Simulation summary

According to r²SCAN, ScFeO3 (scandium iron oxide) [R-3c, No. 167] has a maximum spin magnetic moment on a single atom of 4.158 μ_B and a median photon energy of the optical transitions of 5.806 eV. Measurements on ScFeO3 (R3c) find an ordered moment of 3.71 μB (for Fe, 5 K, neutron powder diffraction). According to TPSSh, β-oxygen (O) (pressurized to 0.5 GPa) has a maximum spin magnetic moment on a single atom of 0.811 μ_B. At the LDA+U level, CaCoF6 (calcium cobalt fluoride) [R-3m, No. 166] shows a maximum spin magnetic moment on a single atom of 3.492 μ_B. At the HSE12s level, Tl2LiMnH6 (thallium lithium manganese hydride) [P-3m1, No. 164] (pressurized to 2 GPa) shows a maximum spin magnetic moment on a single atom of 1.782 μ_B. At the HSE06 level, BaYFe2O5 [P4/mmm] shows a maximum spin magnetic moment on a single atom of 3.994 μ_B. According to HISS, Eu3SnZnTe5 (europium tin zinc telluride) [R3m, No. 160] has a maximum spin magnetic moment on a single atom of 6.974 μ_B. According to MGGAC, BaMnAs2O8 [C2/m, No. 12] has a maximum spin magnetic moment on a single atom of 2.794 μ_B. At the LDA+U level, Sr2CoZnO2Se2 [P3m1, No. 156] shows a maximum spin magnetic moment on a single atom of 2.496 μ_B. According to LAK, Cs2KMoBrCl5 [I4mm, No. 107] has a maximum spin magnetic moment on a single atom of 2.562 μ_B. At the HSE06 level, Mg2V3O8 [C2/m] (+1.5% biaxial strain in the (001) plane) shows a maximum spin magnetic moment on a single atom of 0.985 μ_B, a strain energy per atom of 2.991 meV atom⁻¹ and a mean in-plane stress (negative in compression) of 3.304 GPa. At the HSEsol level, NaMnAsO4 [I-4, No. 82] shows a maximum spin magnetic moment on a single atom of 4.510 μ_B. At the MS2 level, Mg2Mn2S3Se [Cm] (+2% uniaxial strain along [001]) shows a maximum spin magnetic moment on a single atom of 4.349 μ_B. According to HSE06, CuPbF6 (copper lead fluoride) [P-3, No. 147] (remark: doubtful) has a maximum spin magnetic moment on a single atom of 1.194 μ_B. According to TPSSh, VF4 (vanadium fluoride) [P21/c, No. 14] (ferromagnetic order) has a maximum spin magnetic moment on a single atom of 0.987 μ_B. At the HSE06 level, NaCrHfTe4 (sodium chromium hafnium telluride) [Cm, No. 8] (ferromagnetic order) shows a maximum spin magnetic moment on a single atom of 3.433 μ_B. At the HSE06 level, Ti3CoS6 (titanium cobalt sulfide) [R3, No. 146] (ordered R3 structure with 45% unlike-atom pairs) (remark: doubtful) shows a maximum spin magnetic moment on a single atom of 2.400 μ_B.